Calculated properties

## TiGeO4 in No. 63
r²SCAN results
remark: the crystal is unstable
reaction energy for O2 evolution: 4.63 eV per molecule

## AgInS2 in Pna21
HSE results
volume: 24.8 Å³ per atom
observed: volume 24.22 Å³/atom (diffraction)

## Sn15GeH64 in No. 1, (10-1) slab
r2SCAN+rVV10 results
specific surface energy: 0.09 J m⁻²

## HfZr in No. 187, (11-21) slab
r²SCAN results
specific surface energy: 1.98 J m⁻²

## Sr2PdO3 in No. 71
HSE results
net magnetic moment μ: 0.00 Bohr magnetons per atom

## Mo2As3 in No. 12
r²SCAN results
G-modulus: 75 GPa
Young's modulus: 188 GPa

## beta-PbO, (100) slab
r2SCAN+rVV10 results
EA (semi-local DFT): 2.78 eV
ionisation energy I at the semilocal level: 5.14 eV

## HgZn2Te3 in No. 9
G0W0 with spin-orbit coupling results
calculated Eg: 1.28 eV

## Zn2Sn2As3P in C2
an optimally tuned hybrid with spin-orbit coupling results
calculated Eg: 0.86 eV

## CuAlTeS in No. 9, (010) slab
r²SCAN results
ionization potential: 5.37 eV

## NiO in No. 225, (100) slab
r2SCAN+rVV10 results
ionization potential: 4.79 eV
observed: NiO (Fm-3m): ionisation energy 5.4 eV

## Pd2P2O7 in C2/c
the study of doping limits (r2SCAN, against HSE06's band edges) results
n-type doping limit (E_CBM − EF): 0.07 eV
VBM-referenced Fermi energy at the hole-doping limit: 0.12 eV

## Sn3GeTe4 in No. 160, start: r²SCAN
GW (G0W0@r2SCAN) results
calculated Eg: 0.37 eV

## NaCo2B2 in I4/mmm
r²SCAN results
mass per unit volume: 4.26 g/cm^3
energy relative to competing phases: 241 meV atom⁻¹
E_coh: 4.57 eV/atom
total density of states (TDOS) at EF: 0.38 per eV per atom

## Mo4Ni2N in Fd-3m, (100) surface, no spin
r²SCAN results
specific surface energy: 2.89 J m⁻²

## Er2UCo2 in No. 15
r²SCAN results
formation energy from the elements: -0.16 eV/atom